Relaxed structures from a DFT study of interstitial Mo in Sb2Se3 (Pnma)

They can include metastable forms and reference structures, such as a clean host or a free molecule. Learned potentials proposed many of the starting structures, and made any amorphous part.

A periodic cell (MoSb48Se72, charge +5, atomic moments summing to 0.8 μB), relaxed in r2SCAN+rVV10:
121
Lattice="0 11.9659 11.609 0 11.9659 -11.609 -12.0115 0 11.609" pbc="T T T"
Se -0.666 14.97 -7.281
Se -0.741 11.02 -7.201
Sb -1.715 12.852 -5.398
Sb -1.775 8.908 -5.304
Sb -6.337 10.992 -3.959
Se -2.548 6.921 -3.533
Se -2.578 10.939 -3.549
Se -2.672 14.973 -3.284
Se -8.491 11.057 -2.259
Sb -0.376 10.927 -2.082
Sb -0.393 18.999 -2.078
Sb -0.397 3.003 -1.984
Sb -0.361 6.947 -1.968
Sb -0.291 14.969 -1.967
Se -5.308 12.951 -1.633
Se -5.351 9.011 -1.454
Sb -3.704 14.999 -0.773
Se -1.552 4.967 -0.59
Se -1.538 8.943 -0.631
Sb -7.719 12.997 -0.551
Se -1.461 12.961 -0.562
Se -1.536 20.987 -0.628
Se -1.497 16.96 -0.527
Sb -7.772 9.052 -0.389
Sb -4.317 10.839 0.309
Sb -4.222 6.992 0.535
Sb -4.262 19.074 0.473
Se -10.463 11.018 0.586
Se -6.675 6.98 1.447
Se -6.631 11.021 1.452
Se -6.491 14.945 1.582
Sb -11.695 13.003 1.908
Se -3.513 8.965 2.235
Se -3.103 12.85 2.215
Se -3.498 4.991 2.292
Mo -4.26 14.837 2.283
Se -3.486 21.029 2.276
Se -3.387 17.08 2.481
Se -9.558 9.067 3.573
Se -9.546 12.965 3.582
Se -9.516 16.966 3.585
Sb -5.716 5.014 3.842
Sb -5.734 9.007 3.783
Sb -5.709 21.064 3.82
Sb -5.852 17.226 4.044
Se -0.664 10.944 4.296
Sb -6.218 12.831 4.322
Se -0.613 14.956 4.26
Se -0.664 18.987 4.301
Se -0.728 6.944 4.416
Se -4.525 14.881 4.825
Se -4.498 7.022 5.136
Se -4.501 10.997 5.086
Se -4.481 3.044 5.182
Se -4.497 19.158 5.247
Se -4.488 23.036 5.161
Sb -10.291 6.993 5.337
Sb -10.298 14.975 5.346
Sb -10.308 10.982 5.382
Sb -10.286 18.942 5.377
Sb -1.714 5.105 6.204
Sb -1.753 12.973 6.238
Sb -1.762 16.966 6.225
Sb -1.784 9.052 6.305
Se -7.562 1.03 6.391
Se -7.556 5.01 6.374
Se -7.576 8.952 6.432
Se -7.628 21.029 6.396
Se -7.457 17.024 6.466
Se -7.572 12.873 6.604
Se -11.388 4.987 7.252
Se -11.411 8.979 7.368
Se -11.43 12.995 7.405
Se -11.426 16.942 7.388
Sb -6.315 3.013 7.645
Sb -6.305 6.987 7.63
Sb -6.407 19.061 7.788
Sb -6.349 10.868 7.909
Se -2.563 14.973 8.027
Se -2.587 7.027 8.053
Se -2.563 11.045 8.074
Sb -6.233 15.061 8.167
Se -8.495 3.032 9.289
Se -8.546 14.986 9.337
Se -8.452 6.93 9.365
Se -8.517 10.892 9.407
Se -8.562 19.057 9.362
Sb -0.367 11.011 9.624
Se -5.271 5.069 10.012
Se -5.446 16.985 10.018
Se -5.422 12.998 10.071
Se -5.317 8.95 10.198
Sb -7.699 4.974 11.049
Se -1.557 13.008 11.012
Sb -7.736 8.955 11.239
Sb -7.773 12.99 11.235
Sb -7.816 17.041 11.175
Sb -4.228 11.017 12.102
Sb -4.26 14.986 12.107
Se -10.445 3.001 12.225
Se -10.457 6.951 12.201
Se -10.459 10.916 12.24
Se -10.46 14.975 12.253
Se -10.486 18.988 12.25
Se -6.662 11.029 13.072
Se -6.698 14.999 13.058
Se -6.619 6.977 13.157
Sb -11.671 4.978 13.534
Sb -11.679 8.963 13.503
Sb -11.683 20.977 13.5
Sb -11.609 12.962 13.63
Sb -11.652 16.971 13.648
Se -3.505 13.033 13.884
Se -9.553 8.902 15.174
Se -9.447 12.933 15.179
Se -9.473 16.994 15.177
Sb -5.711 13.05 15.442
Sb -10.293 10.972 16.93
Sb -10.285 14.97 16.992
Se -11.38 12.977 18.874
Se -11.432 8.979 18.994

A periodic cell (MoSb24Se36, charge -1, atomic moments summing to 0.8 μB), relaxed in r2SCAN+rVV10:
61
Lattice="0 0 -11.609 0 -11.9659 0 -12.0115 0 0" pbc="T T T"
Sb -4.033 -1.141 -11.218
Sb -4.329 -9.137 -11.118
Se -10.647 -1.002 -11.075
Se -10.479 -9.015 -10.966
Se -10.466 -4.999 -11.016
Sb -4.104 -5.008 -11.018
Se -6.573 -5.05 -10.258
Se -6.734 -8.999 -10.154
Se -7.404 -1.03 -9.95
Sb -11.801 -3.055 -9.747
Sb -11.765 -10.976 -9.648
Sb -11.669 -6.997 -9.648
Se -3.565 -11.102 -9.29
Se -3.434 -7.03 -9.31
Se -3.347 -2.996 -9.291
Mo -5.363 -1.359 -8.836
Se -9.585 -10.963 -8.091
Se -9.49 -6.968 -8.094
Se -9.653 -2.957 -8.116
Sb -5.543 -6.949 -7.577
Sb -6.58 -3.572 -7.647
Sb -5.78 -10.944 -7.542
Se -0.661 -4.966 -7.354
Se -0.664 -8.951 -7.339
Se -0.707 -0.974 -7.294
Se -4.508 -4.803 -6.486
Se -4.422 -0.889 -6.413
Sb -10.309 -8.949 -6.251
Sb -10.29 -4.995 -6.313
Sb -10.305 -0.963 -6.28
Se -4.276 -8.607 -6.094
Sb -1.772 -11.026 -5.405
Sb -1.758 -3.025 -5.384
Sb -1.78 -7.061 -5.349
Se -7.557 -10.999 -5.216
Se -7.5 -6.984 -5.14
Se -7.554 -2.948 -5.123
Se -11.358 -10.96 -4.375
Se -11.294 -6.981 -4.358
Se -11.383 -2.992 -4.341
Sb -6.29 -8.964 -3.777
Sb -6.253 -5.04 -3.813
Sb -6.3 -0.956 -3.826
Se -2.491 -5.004 -3.561
Se -2.511 -0.99 -3.584
Se -2.419 -8.956 -3.51
Se -8.559 -8.986 -2.322
Se -8.491 -4.967 -2.328
Se -8.499 -1.029 -2.284
Sb -0.266 -5.001 -2.069
Sb -0.242 -8.916 -1.983
Sb -0.315 -0.932 -2.006
Se -5.356 -7.043 -1.62
Se -5.271 -2.967 -1.509
Se -5.399 -11.06 -1.357
Se -1.485 -3.004 -0.763
Se -1.536 -10.861 -0.693
Se -1.474 -6.947 -0.645
Sb -7.731 -7.09 -0.533
Sb -7.679 -3.078 -0.533
Sb -7.827 -11.023 -0.389

A periodic cell (MoSb24Se36, charge +6), relaxed in HSE06:
61
Lattice="0 0 -11.609 0 -11.9659 0 -12.0115 0 0" pbc="T T T"
Sb -4.275 -4.858 -11.214
Sb -4.278 -1.091 -11.23
Se -10.45 -5.031 -11
Se -10.442 -1.064 -11.006
Se -10.357 -9.028 -10.902
Se -6.617 -5.027 -10.154
Se -6.612 -0.929 -10.153
Se -6.389 -8.941 -10.139
Sb -11.67 -3.036 -9.806
Sb -11.574 -10.991 -9.617
Sb -11.571 -7.058 -9.607
Se -3.111 -6.994 -9.351
Se -3.509 -2.973 -9.414
Se -3.142 -10.901 -9.345
Mo -4.303 -8.939 -9.18
Se -9.662 -3.019 -7.977
Se -9.515 -11.043 -7.92
Se -9.513 -6.957 -7.911
Sb -5.698 -2.959 -7.883
Sb -6.205 -11.089 -7.35
Se -0.6 -8.993 -7.308
Sb -6.214 -6.763 -7.346
Se -0.757 -5.001 -7.157
Se -0.742 -1.01 -7.173
Se -4.641 -8.899 -6.697
Se -4.522 -0.939 -6.555
Se -4.53 -4.95 -6.524
Sb -10.341 -5 -6.228
Sb -10.331 -1.04 -6.232
Sb -10.349 -9.004 -6.136
Sb -1.698 -11.11 -5.467
Sb -1.719 -6.847 -5.424
Se -7.609 -2.991 -5.157
Sb -1.86 -2.992 -5.235
Se -7.564 -11.086 -5.042
Se -7.567 -6.902 -5.044
Se -11.459 -10.956 -4.248
Se -11.459 -7.027 -4.249
Se -11.53 -2.994 -4.138
Sb -6.303 -1.118 -3.853
Sb -6.332 -4.875 -3.848
Sb -6.321 -8.971 -3.563
Se -2.612 -0.955 -3.557
Se -2.601 -5.028 -3.543
Se -2.64 -8.962 -3.304
Se -8.522 -8.968 -2.268
Se -8.439 -4.941 -2.193
Se -8.414 -1.027 -2.203
Sb -0.428 -4.943 -2.077
Sb -0.444 -1.026 -2.088
Sb -0.297 -8.972 -2.017
Se -5.348 -10.965 -1.658
Se -5.357 -6.958 -1.694
Se -5.294 -2.986 -1.347
Sb -3.549 -8.946 -0.805
Se -1.555 -2.986 -0.637
Sb -7.7 -11.051 -0.494
Se -1.483 -10.899 -0.514
Se -1.445 -7.014 -0.511
Sb -7.697 -6.906 -0.502
Sb -7.753 -3.001 -0.276

A periodic cell (MoSb24Se36, charge +5, net moment 1 μB), relaxed in HSE06 with forces of up to 0.15 eV/Å left:
61
Lattice="0 0 -11.609 0 -11.9659 0 -12.0115 0 0" pbc="T T T"
Sb -4.359 -4.991 -11.26
Sb -4.384 -9.055 -11.088
Sb -4.403 -0.952 -11.096
Se -10.252 -9.23 -10.874
Se -10.499 -4.989 -10.858
Se -10.26 -0.763 -10.895
Se -6.756 -5.016 -10.233
Sb -0.007 -10.972 -10.106
Se -6.841 -9.041 -10.048
Se -6.843 -0.962 -10.023
Mo -8.515 -10.978 -9.946
Se -3.615 -7.036 -9.441
Sb -11.568 -6.925 -9.38
Sb -11.544 -3.024 -9.4
Se -3.623 -2.97 -9.446
Se -3.486 -10.982 -9.35
Se -9.382 -7.022 -7.958
Se -9.379 -2.93 -7.96
Se -9.352 -10.984 -7.827
Sb -5.641 -6.954 -7.709
Sb -5.645 -3 -7.692
Sb -5.558 -10.953 -7.594
Se -0.466 -4.975 -7.497
Se -0.516 -8.953 -7.216
Se -0.529 -0.983 -7.2
Se -4.426 -4.984 -6.455
Se -4.408 -8.879 -6.369
Sb -10.094 -4.969 -6.358
Se -4.4 -1.048 -6.382
Sb -10.304 -8.767 -5.934
Sb -10.309 -1.16 -5.924
Sb -1.637 -10.931 -5.494
Sb -1.739 -6.959 -5.29
Sb -1.74 -2.918 -5.3
Se -7.422 -11.022 -5.248
Se -7.513 -6.961 -5.159
Se -7.512 -3.087 -5.167
Se -11.362 -10.953 -4.283
Se -11.325 -6.88 -4.307
Se -11.342 -3.045 -4.296
Sb -6.31 -8.981 -3.897
Sb -6.306 -1.072 -3.898
Sb -6.341 -5.028 -3.766
Se -2.436 -8.935 -3.595
Se -2.448 -0.974 -3.595
Se -2.378 -4.967 -3.525
Se -8.611 -8.958 -2.475
Se -8.605 -1.074 -2.471
Se -8.557 -5.01 -2.27
Sb -0.312 -8.841 -2.086
Sb -0.311 -1.046 -2.097
Se -5.374 -10.993 -1.68
Sb -0.335 -4.939 -1.746
Se -5.448 -7.046 -1.49
Se -5.447 -2.964 -1.46
Sb -7.826 -11.002 -1.098
Se -1.508 -10.918 -0.748
Se -1.475 -6.984 -0.561
Se -1.478 -2.884 -0.569
Sb -7.798 -6.941 -0.485
Sb -7.807 -3.12 -0.463

A periodic cell (MoSb24Se36, charge +4, net moment 2 μB), relaxed in HSE06 with forces of up to 0.11 eV/Å left:
61
Lattice="0 0 -11.609 0 -11.9659 0 -12.0115 0 0" pbc="T T T"
Sb -4.37 -4.997 -11.304
Sb -4.27 -8.958 -11.082
Se -10.58 -5.049 -11.052
Sb -4.265 -1.032 -11.074
Se -10.533 -9.088 -10.952
Se -10.529 -0.986 -10.943
Se -6.65 -9.038 -10.055
Se -6.651 -4.994 -10.101
Se -6.66 -0.962 -10.075
Sb -11.746 -7.06 -9.728
Sb -11.744 -3.014 -9.727
Sb -11.741 -11.017 -9.557
Se -3.504 -6.987 -9.393
Se -3.51 -3.006 -9.381
Se -3.526 -10.98 -9.297
Se -9.461 -7.072 -8.281
Se -9.455 -2.993 -8.283
Se -9.515 -11.001 -8.076
Sb -5.658 -7.052 -7.909
Sb -5.652 -2.901 -7.885
Sb -5.609 -10.951 -7.632
Se -0.65 -5.01 -7.452
Se -0.575 -8.941 -7.271
Se -0.581 -1.072 -7.293
Sb -10.208 -5.031 -6.907
Se -4.491 -4.973 -6.487
Sb -10.229 -9.104 -6.271
Se -4.561 -8.892 -6.349
Sb -10.245 -0.967 -6.277
Se -4.545 -1.037 -6.344
Sb -1.669 -10.972 -5.439
Sb -1.591 -6.939 -5.29
Sb -1.622 -3.053 -5.294
Se -7.552 -11.011 -5.084
Se -7.749 -6.792 -5.101
Se -7.724 -3.227 -5.066
Se -11.273 -11.007 -4.445
Sb -6.041 -5.026 -4.253
Se -11.208 -6.98 -4.185
Mo -9.515 -5.007 -4.206
Se -11.2 -3.046 -4.235
Sb -6.512 -9.06 -3.62
Se -2.352 -8.972 -3.629
Sb -6.491 -1.001 -3.632
Se -2.364 -1.042 -3.632
Se -2.472 -4.995 -3.538
Se -8.653 -1.038 -2.15
Se -8.665 -8.972 -2.137
Se -8.574 -5.024 -2.026
Sb -0.33 -9.011 -1.88
Sb -0.335 -0.978 -1.893
Sb -0.387 -4.992 -1.846
Se -5.529 -10.979 -1.666
Se -5.466 -7.018 -1.396
Se -5.441 -2.972 -1.411
Se -1.605 -10.976 -0.654
Se -1.582 -7.032 -0.616
Se -1.578 -2.92 -0.603
Sb -7.863 -10.999 -0.499
Sb -7.754 -7.131 -0.203
Sb -7.731 -2.889 -0.226

A periodic cell (MoSb24Se36, charge +3, net moment 3 μB), relaxed in HSE06:
61
Lattice="0 0 -11.609 0 -11.9659 0 -12.0115 0 0" pbc="T T T"
Sb -4.332 -5.011 -11.296
Sb -4.379 -9.049 -11.131
Sb -4.403 -0.982 -11.14
Se -10.35 -9.201 -10.9
Se -10.469 -5.006 -10.907
Se -10.365 -0.824 -10.906
Se -6.733 -5.031 -10.269
Mo -8.486 -11.005 -10.217
Se -6.784 -9.02 -10.043
Se -6.793 -1.02 -10.032
Sb -11.774 -10.98 -9.541
Sb -11.536 -6.974 -9.461
Se -3.604 -7.035 -9.47
Sb -11.534 -3.022 -9.464
Se -3.616 -3 -9.476
Se -3.496 -11.001 -9.381
Se -9.403 -7.014 -7.967
Se -9.406 -2.96 -7.969
Se -9.631 -10.979 -7.93
Sb -5.646 -6.961 -7.754
Sb -5.6 -10.969 -7.746
Sb -5.65 -3.027 -7.748
Se -0.504 -4.992 -7.46
Se -0.602 -8.929 -7.222
Se -0.605 -1.023 -7.216
Se -4.403 -4.991 -6.488
Se -4.443 -1.045 -6.455
Se -4.439 -8.922 -6.449
Sb -10.204 -4.983 -6.278
Sb -10.303 -8.848 -6.064
Sb -10.299 -1.109 -6.073
Sb -1.682 -10.932 -5.418
Se -7.455 -11.046 -5.297
Sb -1.74 -6.932 -5.278
Sb -1.746 -2.963 -5.28
Se -7.506 -6.984 -5.207
Se -7.51 -3.114 -5.21
Se -11.385 -10.961 -4.294
Se -11.345 -6.922 -4.327
Se -11.355 -3.039 -4.327
Sb -6.296 -9.014 -3.995
Sb -6.293 -1.086 -3.996
Sb -6.344 -5.044 -3.797
Se -2.471 -8.923 -3.588
Se -2.488 -0.999 -3.589
Se -2.445 -4.967 -3.493
Se -8.586 -8.967 -2.533
Se -8.589 -1.099 -2.534
Se -8.54 -5.033 -2.282
Sb -0.373 -8.939 -1.989
Sb -0.379 -0.945 -2.002
Sb -0.355 -4.941 -1.81
Se -5.326 -11.01 -1.734
Se -5.431 -7.066 -1.52
Se -5.434 -2.986 -1.506
Sb -7.782 -11.019 -1.219
Se -1.546 -10.923 -0.662
Se -1.488 -6.972 -0.554
Se -1.491 -2.902 -0.56
Sb -7.772 -6.981 -0.479
Sb -7.789 -3.11 -0.484

A periodic cell (MoSb24Se36, charge +2, net moment 2 μB), relaxed in HSE06:
61
Lattice="0 0 -11.609 0 -11.9659 0 -12.0115 0 0" pbc="T T T"
Sb -4.297 -4.964 -11.252
Sb -4.377 -9.003 -11.124
Sb -4.379 -0.927 -11.142
Se -10.345 -9.181 -10.896
Se -10.43 -5.006 -10.893
Se -10.323 -0.843 -10.858
Mo -8.451 -10.964 -10.211
Se -6.705 -4.996 -10.246
Se -6.761 -0.981 -10.028
Se -6.744 -9.01 -9.912
Sb -11.757 -10.999 -9.548
Sb -11.494 -7.004 -9.491
Sb -11.526 -3.001 -9.483
Se -3.594 -2.962 -9.451
Se -3.487 -10.967 -9.367
Se -3.59 -6.999 -9.44
Se -9.63 -10.962 -7.917
Se -9.404 -7.008 -7.935
Se -9.422 -2.988 -7.933
Sb -5.612 -10.913 -7.769
Sb -5.642 -6.942 -7.741
Sb -5.623 -2.991 -7.719
Se -0.543 -4.994 -7.357
Se -0.595 -8.931 -7.192
Se -0.613 -1.024 -7.198
Se -4.385 -4.955 -6.457
Se -4.434 -8.891 -6.429
Se -4.439 -1.011 -6.435
Sb -10.233 -4.992 -6.22
Sb -10.278 -8.891 -6.067
Sb -10.295 -1.1 -6.086
Sb -1.69 -10.93 -5.384
Se -7.457 -11.022 -5.266
Sb -1.724 -6.918 -5.314
Sb -1.735 -2.974 -5.298
Se -7.5 -6.965 -5.173
Se -7.498 -3.09 -5.173
Se -11.385 -10.964 -4.275
Se -11.371 -6.949 -4.273
Se -11.357 -3.025 -4.297
Sb -6.298 -8.997 -3.955
Sb -6.278 -1.054 -3.968
Sb -6.327 -5.024 -3.774
Se -2.483 -8.929 -3.577
Se -2.476 -0.998 -3.566
Se -2.459 -4.961 -3.485
Se -8.572 -8.948 -2.492
Se -8.556 -1.072 -2.495
Se -8.514 -5.021 -2.24
Sb -0.385 -8.943 -2.003
Sb -0.375 -0.953 -1.983
Sb -0.366 -4.954 -1.846
Se -5.316 -10.971 -1.686
Se -5.402 -7.034 -1.498
Se -5.407 -2.96 -1.49
Sb -7.786 -10.984 -1.126
Se -1.524 -10.933 -0.625
Se -1.471 -6.977 -0.542
Sb -7.764 -3.06 -0.471
Se -1.465 -2.915 -0.537
Sb -7.729 -6.954 -0.429

A periodic cell (MoSb24Se36, charge +1, net moment 1 μB), relaxed in HSE06:
61
Lattice="0 0 -11.609 0 -11.9659 0 -12.0115 0 0" pbc="T T T"
Sb -4.286 -4.975 -11.239
Sb -4.406 -0.927 -11.16
Sb -4.389 -9.023 -11.138
Se -10.315 -9.18 -10.901
Se -10.407 -5.015 -10.898
Se -10.293 -0.838 -10.899
Se -6.7 -5.005 -10.252
Mo -8.458 -10.983 -10.234
Se -6.751 -9.024 -9.916
Se -6.742 -0.963 -9.927
Sb -11.751 -11.002 -9.597
Sb -11.499 -7.03 -9.538
Se -3.586 -7.01 -9.452
Sb -11.509 -3.001 -9.513
Se -3.603 -2.969 -9.458
Se -3.478 -10.97 -9.381
Se -9.626 -10.974 -7.933
Se -9.434 -6.987 -7.932
Se -9.427 -2.985 -7.928
Sb -5.613 -10.931 -7.8
Sb -5.627 -6.949 -7.729
Sb -5.63 -2.978 -7.719
Se -0.578 -4.96 -7.284
Se -0.619 -8.922 -7.183
Se -0.618 -1.024 -7.185
Se -4.375 -4.954 -6.455
Se -4.425 -8.893 -6.431
Se -4.432 -1.015 -6.434
Sb -10.261 -4.983 -6.189
Sb -10.28 -8.898 -6.108
Sb -10.282 -1.073 -6.112
Sb -1.696 -10.93 -5.368
Se -7.459 -11.028 -5.269
Sb -1.719 -6.908 -5.326
Sb -1.729 -2.984 -5.302
Se -7.489 -6.965 -5.175
Se -7.493 -3.093 -5.169
Se -11.383 -10.959 -4.277
Se -11.369 -6.951 -4.27
Se -11.372 -3.003 -4.255
Sb -6.305 -9.009 -3.939
Sb -6.29 -1.046 -3.944
Sb -6.319 -5.021 -3.78
Se -2.469 -8.928 -3.564
Se -2.484 -0.983 -3.55
Se -2.476 -4.961 -3.47
Se -8.576 -8.943 -2.506
Se -8.567 -1.084 -2.498
Se -8.505 -5.004 -2.229
Sb -0.368 -8.94 -2
Sb -0.37 -0.946 -1.996
Sb -0.367 -4.951 -1.874
Se -5.35 -10.983 -1.681
Se -5.403 -7.044 -1.508
Se -5.393 -2.964 -1.5
Sb -7.85 -10.99 -1.079
Se -1.51 -10.913 -0.609
Se -1.456 -6.984 -0.536
Sb -7.738 -3.049 -0.46
Se -1.443 -2.914 -0.536
Sb -7.729 -6.96 -0.443

A periodic cell (MoSb24Se36), relaxed in HSE06 with forces of up to 0.11 eV/Å left:
61
Lattice="0 0 -11.609 0 -11.9659 0 -12.0115 0 0" pbc="T T T"
Sb -4.263 -8.905 -11.232
Sb -4.258 -4.894 -11.17
Sb -4.254 -0.913 -11.235
Se -10.545 -9.056 -10.956
Se -10.497 -1.021 -10.93
Se -10.511 -5.02 -10.84
Se -6.611 -8.958 -10.18
Se -6.688 -4.978 -10.178
Se -6.624 -0.993 -10.181
Sb -11.743 -11.056 -9.613
Sb -11.774 -6.993 -9.603
Sb -11.837 -3.075 -9.639
Se -3.469 -10.936 -9.438
Se -3.486 -6.953 -9.424
Se -3.553 -2.986 -9.376
Se -9.572 -10.967 -8.096
Se -9.589 -7.05 -8.077
Se -9.565 -2.981 -8.09
Sb -5.602 -10.935 -7.854
Sb -5.648 -6.889 -7.874
Sb -5.677 -2.949 -7.818
Se -0.72 -8.974 -7.253
Se -0.696 -4.956 -7.332
Se -0.653 -0.911 -7.161
Se -4.496 -8.866 -6.554
Se -4.509 -4.933 -6.475
Se -4.451 -0.985 -6.514
Sb -10.327 -8.929 -6.341
Sb -10.364 -4.944 -6.251
Sb -10.231 -1.11 -6.342
Sb -1.925 -10.739 -5.401
Se -7.371 -10.996 -5.28
Sb -1.695 -2.786 -5.322
Se -7.534 -7.027 -5.229
Sb -1.833 -6.911 -5.238
Se -7.557 -3.007 -5.187
Se -11.405 -6.93 -4.423
Se -11.312 -2.991 -4.399
Sb -6.255 -8.98 -3.955
Se -10.572 -11.005 -3.934
Sb -6.424 -5.015 -3.842
Sb -6.357 -1.034 -3.845
Se -2.581 -8.988 -3.49
Se -2.488 -4.922 -3.521
Se -2.344 -0.823 -3.455
Mo -0.594 -10.635 -3.052
Se -8.384 -9.004 -2.311
Se -8.543 -4.998 -2.26
Se -8.478 -1.012 -2.254
Sb -11.481 -8.392 -1.822
Sb -0.442 -4.996 -1.812
Sb -0.234 -1.026 -1.685
Se -5.361 -6.969 -1.554
Se -5.334 -10.978 -1.52
Se -5.359 -2.993 -1.547
Se -1.469 -7.093 -0.664
Se -1.554 -11.066 -0.637
Sb -7.701 -10.998 -0.492
Sb -7.705 -6.996 -0.505
Sb -7.683 -3.028 -0.452
Se -1.681 -3.328 -0.312

A periodic cell (MoSb24Se36, charge -1, net moment 1 μB), relaxed in HSE06:
61
Lattice="0 0 -11.609 0 -11.9659 0 -12.0115 0 0" pbc="T T T"
Sb -4.269 -8.893 -11.234
Sb -4.239 -4.875 -11.19
Sb -4.242 -0.901 -11.245
Se -10.528 -9.08 -10.936
Se -10.536 -5.047 -10.911
Se -10.464 -0.999 -10.927
Se -6.62 -8.97 -10.181
Se -6.684 -4.971 -10.184
Se -6.627 -0.999 -10.192
Sb -11.708 -11.071 -9.578
Sb -11.747 -7 -9.593
Sb -11.748 -3.088 -9.576
Se -3.477 -10.939 -9.439
Se -3.49 -6.954 -9.429
Se -3.56 -2.991 -9.379
Se -9.577 -7.045 -8.09
Se -9.534 -3.014 -8.091
Se -9.569 -10.954 -8.031
Sb -5.608 -10.946 -7.855
Sb -5.667 -6.891 -7.896
Sb -5.697 -2.964 -7.846
Se -0.668 -4.957 -7.367
Se -0.712 -8.991 -7.241
Se -0.598 -0.897 -7.117
Se -4.51 -8.863 -6.575
Se -4.518 -4.94 -6.498
Se -4.46 -1.009 -6.532
Sb -10.339 -8.923 -6.286
Sb -10.324 -4.895 -6.323
Sb -10.216 -0.995 -6.154
Sb -1.965 -10.755 -5.419
Se -7.363 -11.008 -5.283
Sb -1.673 -2.775 -5.317
Se -7.538 -7.033 -5.221
Sb -1.862 -6.925 -5.179
Se -7.559 -3.025 -5.18
Se -11.439 -6.926 -4.397
Se -11.3 -3.002 -4.38
Se -10.619 -11.003 -4.121
Sb -6.249 -8.98 -3.95
Sb -6.411 -5.026 -3.853
Sb -6.351 -1.047 -3.849
Se -2.653 -8.97 -3.499
Se -2.504 -4.915 -3.513
Se -2.34 -0.848 -3.469
Mo -0.657 -10.59 -3.047
Se -8.385 -9.007 -2.311
Se -8.532 -5.013 -2.264
Se -8.478 -1.021 -2.268
Sb -11.445 -8.374 -1.824
Sb -0.459 -4.984 -1.775
Sb -0.228 -0.982 -1.701
Se -5.367 -6.988 -1.562
Se -5.332 -10.987 -1.531
Se -5.358 -3.001 -1.549
Se -1.472 -7.109 -0.674
Se -1.586 -11.062 -0.628
Sb -7.707 -11.013 -0.508
Sb -7.719 -7.007 -0.511
Sb -7.682 -3.038 -0.44
Se -1.705 -3.311 -0.311

A periodic cell (MoSb24Se36, charge -2, net moment 2 μB), relaxed in HSE06:
61
Lattice="0 0 -11.609 0 -11.9659 0 -12.0115 0 0" pbc="T T T"
Sb -4.352 -4.951 -11.254
Sb -4.267 -8.927 -11.1
Mo -6.228 -2.349 -11.081
Se -10.442 -8.967 -10.922
Se -10.523 -5.062 -10.876
Se -10.565 -0.992 -10.882
Se -6.692 -4.84 -10.213
Se -6.621 -9.029 -10.132
Se -3.866 -2.813 -9.664
Se -3.567 -11.092 -9.569
Sb -11.686 -10.91 -9.569
Sb -11.705 -7.058 -9.605
Sb -11.734 -3.038 -9.583
Se -3.438 -6.966 -9.437
Se -7.161 -1.14 -9.044
Se -9.581 -10.897 -7.978
Se -9.577 -6.999 -7.999
Se -9.616 -3.054 -8.001
Sb -5.622 -11.036 -7.887
Sb -5.474 -6.982 -7.678
Sb -5.739 -2.989 -7.634
Se -0.644 -0.966 -7.272
Se -0.659 -8.945 -7.167
Se -0.687 -4.984 -7.221
Se -4.337 -8.936 -6.424
Se -4.431 -1.006 -6.442
Se -4.287 -5.084 -6.32
Sb -10.286 -8.941 -6.164
Sb -10.32 -5.028 -6.223
Sb -10.295 -0.987 -6.246
Sb -1.727 -10.867 -5.3
Se -7.521 -6.95 -5.262
Sb -1.765 -6.925 -5.317
Sb -1.724 -2.951 -5.304
Se -7.537 -11.014 -5.24
Se -7.504 -3.061 -5.223
Se -11.364 -10.975 -4.291
Se -11.382 -6.963 -4.276
Se -11.358 -2.957 -4.31
Sb -6.505 -8.984 -3.869
Sb -6.31 -5.012 -3.826
Sb -6.324 -1.062 -3.836
Se -2.431 -8.944 -3.488
Se -2.413 -4.936 -3.502
Se -2.439 -0.952 -3.521
Se -8.654 -1.005 -2.501
Se -8.573 -9.031 -2.274
Se -8.528 -5.034 -2.338
Sb -0.237 -8.879 -1.991
Sb -0.246 -4.927 -1.963
Sb -0.301 -0.94 -1.959
Se -5.337 -10.946 -1.776
Se -5.208 -2.981 -1.783
Se -5.411 -7.026 -1.567
Sb -8.641 -2.96 -0.696
Se -1.396 -10.852 -0.647
Sb -7.773 -7.205 -0.563
Se -1.452 -6.918 -0.645
Se -1.45 -2.966 -0.624
Sb -7.34 -11.878 -0.312
Sb -4.099 -0.823 -0.183

A periodic cell (MoSb24Se36, charge -3, net moment 1 μB), relaxed in HSE06:
61
Lattice="0 0 -11.609 0 -11.9659 0 -12.0115 0 0" pbc="T T T"
Sb -4.262 -8.943 -11.156
Sb -4.224 -4.961 -11.249
Sb -4.316 -1.033 -11.211
Se -10.34 -4.992 -11.066
Se -10.275 -1.149 -11.083
Se -10.42 -9.026 -10.989
Se -6.648 -4.972 -10.225
Se -6.681 -1.006 -10.17
Se -6.635 -8.96 -10.144
Sb -11.708 -11.036 -9.781
Sb -11.417 -3.062 -9.724
Sb -11.662 -7.141 -9.578
Se -3.578 -11.016 -9.41
Se -3.566 -6.901 -9.411
Se -3.54 -2.983 -9.41
Se -1.083 -9.133 -8.289
Se -9.39 -3.058 -8.041
Se -9.79 -10.775 -7.906
Se -9.621 -7.079 -7.857
Sb -5.686 -10.936 -7.825
Sb -5.681 -6.877 -7.814
Sb -5.691 -2.992 -7.839
Se -0.656 -0.839 -7.312
Se -0.604 -5.014 -7.24
Se -4.52 -8.891 -6.513
Se -4.444 -4.915 -6.513
Se -4.518 -0.995 -6.534
Mo -0.082 -10.413 -6.283
Sb -10.237 -4.87 -6.318
Sb -10.382 -0.7 -6.134
Sb -10.018 -8.798 -5.695
Sb -1.202 -7.924 -5.535
Sb -1.718 -3.273 -5.344
Se -7.474 -11.015 -5.168
Sb -2.539 -10.915 -5.162
Se -7.386 -6.928 -5.135
Se -7.467 -3.021 -5.15
Se -11.414 -2.928 -4.307
Se -11.216 -6.985 -4.074
Se -11.273 -10.827 -3.811
Sb -6.325 -9 -3.809
Sb -6.239 -4.952 -3.789
Sb -6.31 -1.029 -3.814
Se -2.503 -5.067 -3.613
Se -2.538 -1 -3.506
Se -2.632 -8.946 -3.361
Se -8.456 -8.952 -2.26
Se -8.439 -4.99 -2.295
Se -8.458 -0.999 -2.279
Sb -0.338 -9.04 -2.04
Sb -0.362 -0.955 -2.044
Sb -0.523 -4.929 -1.906
Se -5.359 -10.946 -1.509
Se -5.342 -6.988 -1.512
Se -5.362 -2.968 -1.512
Se -1.498 -10.977 -0.579
Se -1.565 -2.928 -0.564
Sb -7.736 -10.986 -0.497
Sb -7.702 -6.922 -0.46
Se -1.646 -6.8 -0.505
Sb -7.773 -3.024 -0.445
